Formula  Space group  Case  Theory  Remark  Result  lab value
monoclinic Mo₂SnSe₆  Cm  -  TM  doubtful: it includes the strain energy of another functional's geometry  heat of formation -0.45 eV per atom  -
cubic ZnPo  F4̄3m  -  GAM  -  vL (polycrystal) 2.718 km/s; transverse wave speed cT in a polycrystalline solid 1.519 km/s; Debye temperature from elastic constants 152.6 K  -
27H-SiC  -  under uniaxial strain of -0.5% in the [112̄0] direction  PBEsol  -  strain energy 0.378 meV atom⁻¹; uniaxial tensile stress (negative in compression) -2.351 GPa  -
hexagonal CuCNS  P6₃mc  -  PET-OMat-S (machine-learned potential)  -  volume per atom 17.5 Å³/atom  CuCNS (Pbca): volume 16.53 Å³/atom (diffraction)
monoclinic Ca₂RuBiO₆  C2/m  -  r2SCAN  -  unit-cell parameter a 9.748 Å; b-axis length 5.761 Å; cell parameter along the c axis 5.754 Å; density 5.963 g/cm3; average distance from each atom to its closest neighbor 2.074 Å; cell angle beta (conventional cell) 123.1 degrees  -
trigonal In₃Ga₅Se₅S₃  P3m1  under biaxial strain of -1.5% in the (0001) plane  r²SCAN+D3(BJ)  -  out-of-plane strain ε⊥ for the (0001) orientation 0.930 %  -
trigonal Ga₂B₂As₃Sb  P3m1  under biaxial strain of -1% in the (101̄0) plane  HSE06  -  volume per atom 19.0 Å³/atom  -
Mn2RuIn  F-43m  -  SOGGA  -  magnetic moment per atom 0.26 μ_B/atom  -
TiCo2NiSi5  P3m1  +1.6% uniaxial strain along [11-20], other dimensions held  PBEsol  -  optical reflectivity at a wavelength of 589 nm 49.68 %; RI at 589 nm 4.181; extinction coefficient at 589 nm 2.529; RI at 193 nm 1.624; extinction coefficient at 193 nm 2.728  -
tetragonal Sc₃TaCo₄  P4/mmm  under biaxial strain of +2% in the (001) plane  OFR2  -  electronic density of states near the Fermi level (within about 0.2 eV) 0.967 states/eV per atom  -
hexagonal Sc₃CoAl₃Ge₂  P6̄2m  -  PBEsol  -  volume per atom 16.5 Å³/atom  -
trigonal MnPdPtO₆  P312  -  r²SCAN+rVV10  -  volume per atom 11.1 Å³/atom  -